Formula  Space group  Case  Method  Remark  Result  measured
TiTaRuCo  P4mm  -  DFT (PBE)  doubtful  DOS near E_F (about ±0.2 eV) 0.689 states/eV per atom  -
In₄Ga₂P₃Sb₃  Cm  (001) in-plane biaxial strain of -0.8%  DFT (PBEsol)  -  atomic volume 27.4 Å³/atom  -
HgSiNP  P-6m2  -  r2SCAN+rVV10  doubtful  mean carrier speed at the Fermi energy 3.637 10⁵ m/s  -
MgCd₂Se₂Te  P3m1  -  DFT (PBE)  -  atomic volume 31.2 Å³/atom  -
SnSi₄C₅  I-4m2  under +5.4% shear between [100] and [001]  DFT (PBE)  -  m_e* 0.30 m0  -
Ba2BiSbO6  Fm-3m  -  DFT (PBE)  -  computed electronic band gap 1.63 eV  -
In3Ga2AlAs6  P3m1  -  DFT (PBEsol)  -  mass density 5.228 g/cm³; mean distance to the closest neighbouring atom 2.520 Å; unit-cell parameter a 4.142 Å; cell length c 20.53 Å; avg. NN distance at the As site (4 neighbors) 2.548 Å  -
BaFeO3  P63/mmc  +2.25% shear strain between [1-100] and [11-20]  DFT (PBEsol)  -  DOS near E_F (about ±0.2 eV) 0.302 states/eV per atom; spin polarization near the Fermi level -99.98 %; largest on-site spin moment 1.673 μB; E_strained − E_unstrained 1.063 meV per atom; σ_shear 1.169 GPa  -
Fe₂Co₅  I4/mmm  (001) in-plane biaxial strain of -1.5%  EAM (force field)  -  atomic volume 11.2 Å³/atom  -
K  R-3m  -  PBE+D3(BJ)  doubtful: the k-mesh, or the interpolation on it, may be too coarse  DOS near E_F (about ±0.2 eV) 0.800 states/eV per atom; mean carrier speed at the Fermi energy 7.244 10⁵ m/s  -
Li4AlGa3O8  P-3m1  -  MACE-MPA-0 (machine-learned potential)  -  lowest Γ-point phonon frequency excluding acoustic modes (imaginary reported as negative) -201.7 1/cm  -
CdZnSe₂  P-4m2  -  PBE+D4+SOC  -  atomic volume 25.5 Å³/atom  -
W₂Mo₂SSe₇  P3m1  -  PBE+D3(BJ)  -  computed minimum direct band gap 1.249 eV  -
Mg₃ZnO₄  R-3m  -  rigid-ion Morse (force field)  -  total energy with respect to the P3m1 structure -128.7 meV per atom  -
CdHg₂Zn₂S₅  Imm2  (010) in-plane biaxial strain of +0.75%  PBE+D3(BJ)  -  computed electronic band gap 0.60 eV  -
TbNi₄Si  Cmmm  +1% (001) biaxial strain, out-of-plane dimension fixed  DFT (PBE)  -  magnetization M 1.01 μB per atom  -
HfTa₃C₂N₂  P3m1  -  RPBE  -  DOS near E_F (about ±0.2 eV) 0.432 states/eV per atom  -
CdHgZnSe₃  P3m1  -  Stillinger-Weber (force field)  -  Hill shear modulus 24.89 GPa; aggregate Young's modulus Y (VRH) 65.20 GPa; C11 100.4 GPa; C12 42.22 GPa; C13 35.34 GPa; C33 89.61 GPa  -
Sc₂V₃InO₉  P6₃cm  -  PBE+U  -  magnetization M 0.00 μB per atom  -
VS2  -  sheet, +3% uniaxial strain in its plane, at right angles to a shortest lattice vector, other dimensions held  r2SCAN meta-GGA  -  DOS near E_F (about ±0.2 eV) 0.824 states/eV per atom; σ_2D (uniaxial, tensile positive) 2.625 N/m  -
KNbS₃  R3m  -  DFT (PBE)  -  unit-cell parameter a 6.923 Å; cell length c 8.705 Å; mass density 3.146 g/cm³; mean distance to the closest neighbouring atom 2.510 Å; shortest S–neighbor distance in the first coordination shell 2.278 Å; d_max from S to its first coordination shell 2.278 Å  -
PtPd2Ni3Si3  Amm2  +3.38% shear strain between [010] and [001]  r2SCAN+rVV10  -  DOS near E_F (about ±0.2 eV) 0.237 states/eV per atom  -
Hf4Sn2SiGeO16  Pmmm  +0.5% uniaxial strain along [010]  DFT (PBEsol)  -  computed electronic band gap 1.68 eV  -
HfZr₃O₈  Amm2  -  MACE-MPA-0+D3(BJ) (machine-learned potential)  -  atomic volume 11.4 Å³/atom  -
rock-salt ScAs  Fm-3m  +2% (001) biaxial strain, out-of-plane dimension fixed  PET-OMat-S (machine-learned potential)  -  E_strained − E_unstrained 10.56 meV per atom; average in-plane stress (tensile positive) 3.856 GPa  -
CdGeI6  -  sheet, +0.8% biaxial strain in its plane  PBE+rVV10L  -  computed minimum direct band gap 0.487 eV  -
NbMn2Al  Fm-3m  -  AM05  -  DOS near E_F (about ±0.2 eV) 0.778 states/eV per atom; mean carrier speed at the Fermi energy 2.330 10⁵ m/s; spin polarization near the Fermi level -90.58 %; largest on-site spin moment 1.123 μB  -
Al₃P₂As  C222  (001) in-plane biaxial strain of +1.6%  GFN1-xTB (tight binding)  -  atomic volume 21.7 Å³/atom  -
CsICl₂  R-3m  -  DFT-LDA  -  formation energy -1.44 eV per atom  formation enthalpy = -511 kJ/mol, or -1.324 eV/atom (powder, reaction calorimetry with aqueous silver nitrate)
Mg₅ZnSe₆  Cmmm  -  DFT (PBEsol)  -  mass density 4.589 g/cm³; mean distance to the closest neighbouring atom 2.690 Å; unit-cell parameter a 5.423 Å; lattice parameter b 16.26 Å; cell length c 5.423 Å; avg. NN distance at the Se site (6 neighbors) 2.711 Å  -
TaMo  R-3m  -  LAK  -  DOS near E_F (about ±0.2 eV) 0.834 states/eV per atom; mean carrier speed at the Fermi energy 6.188 10⁵ m/s  -
GaAlBAs3  P63mc  -  PBE+D3(BJ)  -  formation energy 0.17 eV per atom  -